Q: What does r2SCAN give for As2Li3Na3 in P-3m1, trigonal?
A: The B_0 is 30 GPa.

Q: What does r2SCAN give for C5MgZr4 in I4/m, tetragonal?
A: The B_0 is 195 GPa.

Q: What does r2SCAN+rVV10 give for Bi2OF4 in P-1?
A: The volume is 13.7 Å³ per atom.

Task: estimate the r2SCAN result for Fe2NiPd in P4/mmm.
Answer: volume 12.5 Å³ per atom

Q: What does phonons at Γ and the response to a field (r2SCAN) give for CuLaP2Zn in P3m1, trigonal (temperature: 900, bands: hse06, carriers: electrons, doping: 19)?
A: The relative permittivity ε_r (static, AMSET input) is 25.9 and the ħω_po is 32 meV.

Task: estimate the PBEsol result for the (110) facet of AsIn8O8 in Fm-3m, cubic.
Answer: surface energy 0.46 J/m²

Q: What does r2SCAN, from the optical spectrum give for InPb in I41md, tetragonal?
A: The intraband plasma frequency is 6.71 eV.

Q: What does HSE06+D3 give for CdZnS2 in Pna21?
A: The calculated energy gap is 2.79 eV.

Task: estimate the r2SCAN with spin-orbit coupling result for zinc silicon diarsenide (ZnSiAs2) in R3m, rhombohedral.
Answer: r2SCAN+SOC band gap 0.00 eV

In experiments on Ca2FeO6Os (P21/c), the band gap is 1.2 eV.
Q: What does r2SCAN+U give for Ca2FeO6Os in P21/m, monoclinic?
A: The calculated E_g (direct) is 1.04 eV and the calculated E_g^SOC is 0.77 eV.

Task: estimate the r2SCAN result for Co2Fe in P-3m1, trigonal.
Answer: calculated energy gap 0.00 eV

Q: What does r2SCAN+U give for CuO2Tl in R-3m, rhombohedral?
A: The volume is 15.2 Å³ per atom.

Q: What does r2SCAN give for Nb3Tc4Al2 in I4/mmm?
A: The enthalpy of formation is -0.47 eV per atom.

Q: What does HSE06 give for calcium metaborate(I) (remark: without LO-TO splitting)?
A: The highest phonon wavenumber at q = 0 (without LO–TO splitting) is 1623 cm-1.

Q: What does r2SCAN+rVV10 give for the (101) surface of TeSeO4 in Pbam?
A: The surface energy is 0.52 J/m².

Q: What does r2SCAN give for the (210) facet of full-Heusler Co2FeGa?
A: The surface energy is 2.45 J/m².